Calculated properties

According to TASK, an atomically thin sheet of Te2Se (P63mc, hexagonal) (2-layer-thick film) has a conduction-band effective mass of 0.13 m₀.
According to HSE06, the (100) facet of Lu2Ni2In intermetallic (P4/mbm, tetragonal) (7.2 Å slab) (remark: doubtful: it includes the strain energy of another functional's geometry) has a γ_surf of 1.43 J m-2.
According to r²SCAN, the (010) facet of zinc metastannate (Pnc2, orthorhombic) (11.7 Å slab) has a calculated min. direct gap of 1.403 eV. As measured, bulk ZnSnO3 (R-3) has an optical gap of 3.7 eV (at an unstated temperature, by optical absorption).
According to r²SCAN+D3(BJ)-ATM, substitutional N on the O site in KPtO6I (P312, trigonal) (1 of 18 replaced) has a total spin moment per cell of 1 μ_B and a largest single-site spin moment (m_max) of 0.642 μ_B.
According to HSE06, Ca5Li intermetallic (P-1, triclinic) (remark: doubtful) has a D(E) averaged from about 0.4 eV below to about 0.4 eV above EF of 0.877 states/eV per atom.
At the r²SCAN level, substitutional Na on the Ta site in tantalum digermanide (P6222, hexagonal) (11.1% Na doping) shows a D(E) averaged from about 0.4 eV below to about 0.4 eV above EF of 0.301 states/eV per atom.
At the r²SCAN level, AuCu2Sn3 intermetallic (R-3, rhombohedral) shows an E_f of -0.05 eV atom⁻¹.
According to PBEsol, substitutional Sn on the Sb site (next to 3 Ag) in barium silver gold antimonide Ba2AgAuSb2 (P-6m2, hexagonal) (1 of 8 replaced) has a substitution energy E_sub of 0.95 eV.
At the optB88-vdW level, the (001) facet of lanthanum chromium oxide La2CrO6 (C2/c, monoclinic) (8.0 Å slab) shows a calculated min. direct gap of 2.559 eV. Experiment gives bulk La2CrO6 (C2/c) a band gap of 2.39 eV (powder, diffuse reflectance absorption edge).
According to r²SCAN, a neutral vacant Pd site (site 1 of 5) in Y3Pd12Ag intermetallic (P4/mmm, tetragonal) (32-atom simulation cell, with respect to the elemental phases) has a formation energy E_f of 1.67 eV.
At the r²SCAN-L level, ordered Hf1.5Zr0.5CS (P3m1, trigonal) shows a D(E) averaged from about 0.4 eV below to about 0.4 eV above EF of 0.213 states/eV per atom.
According to vdW-DF2, the (100) facet of V5Mo2 intermetallic (C2/m, monoclinic) (4.5 Å slab) has a D(E) averaged from about 0.2 eV below to about 0.2 eV above EF of 1.453 states/eV per atom.